Compound; Space group; Case; Functional; Total magnetic moment per atom [μB/atom]; observed
Co2Mg3Y2(100) slab; #65; t_film = 3.7 Å; r²SCAN; 0.32; -
Al3Co2Fe(110) slab; #123; t_film = 4.0 Å; GAM; 0.65; -
Co4Ni; I4/m; -; r²SCAN+rVV10; 1.61; -
Fe3Sn; #194; -; PBEsol; 1.64; saturation moment per atom 1.7 μB (single crystal, 2 K, SQUID magnetometry)
GaMnRuTa(110) slab; #216; t_film = 4.3 Å; PBEsol; 0.58; -
MnSb2(001) slab; #205; t_film = 6.5 Å; r²SCAN; 1.09; -
BFeIr; #43; -; r²SCAN+rVV10; 0.97; -
FeRh4Si2; R-3m; (0001) surface, 19.9 Å film; HSE06; 0.70; -